Calculated properties

Calculations on Cs2SeI6 (space group Fm-3m) with DFT-PBEsol yield a calculated Eg (direct) of 0.991 eV.
With HSE06+D3(BJ), we obtain for monoclinic Se3Te2 (space group No. 9) a calculated Eg (direct) of 1.612 eV. As measured, Te0.4Se0.6 (alloy, P3121) has a band gap of 1.25 eV (film, transmittance and reflectance).
Calculations on 15R-silicon carbide with r²SCAN+D4 yield a calculated Eg (direct) of 3.706 eV. When SiC (3C, F-43m) is measured, the smallest direct gap is 6.0 eV (298 K).
With HSE06+D3, we obtain for rhombohedral La2PbI2 (space group No. 166) ((001) biaxial strain, ε∥ = +1%, ε⊥ = 0) a calculated Eg (direct) of 0.932 eV, a median photon energy of the optical transitions of 2.994 eV, a strain-induced change in total energy of 1.592 meV atom⁻¹ and an average in-plane stress (σxx + σyy)/2 (tensile > 0) of 0.634 GPa.